DFT results

According to r2SCAN, La4Y26HgN30 (space group Pmmm) has a ΔH_f of -1.84 eV per atom.
At the r2SCAN level, the LiGaSiTeS3(01-1) surface (space group P1) (remark: may be polar) shows a surface formation energy of 0.44 J/m^2.
At the r2SCAN+rVV10 level, NaLaCuH5 (space group Ama2) shows a calculated energy gap of 1.03 eV.
At the r2SCAN level, wolframite-type magnesium molybdate shows a calculated energy gap of 2.91 eV. As measured, MgMoO4 (C2/m) has a band gap of 4.97 eV (single crystal, optical absorption edge).
According to HSE06 with spin-orbit coupling, Tl3PbAl7S13 (space group R3c) has a Rashba character of the spin texture around the conduction band minimum in HSE06 of 0.00 %, a valence-band-edge valley splitting calculated with HSE06 of 0.000 meV and a difference between the minimum direct gap and the fundamental gap (HSE06+SOC) of 0.00 eV.
At the r2SCAN level, TiPt2Cd (space group P4/mmm) shows a density of 14.06 g cm⁻³, an E_coh per atom of 5.05 eV per atom and a density of states at the Fermi energy of 0.434 per eV per atom.
According to r2SCAN, the perovskite PrTiO3(001) surface has a ΔE_ads of undissociated NH3 at the r²SCAN level of -0.88 eV.
According to PBEsol, the (0001) surface of Pt2Ti4N3 (space group P-3m1) has a surface formation energy of 1.28 J/m^2.
According to r2SCAN, Ru7Cu (space group P-3m1) has an average volume per atom of 13.3 Å³/atom.
At the the study of a defect (r2SCAN, along one configuration coordinate) level, a P_S center in MgCdBe2S4 (space group I-4) shows a room-temperature linewidth of the acceptor emission band of 0.41 eV and a Huang–Rhys parameter S of the defect center of 10.1.
According to r2SCAN+rVV10, La4YON4 (space group I4/m) has a ΔH_f of -2.00 eV per atom.
According to r2SCAN, V2RuPd (space group P4/nmm) has a ΔH_f of -0.28 eV per atom.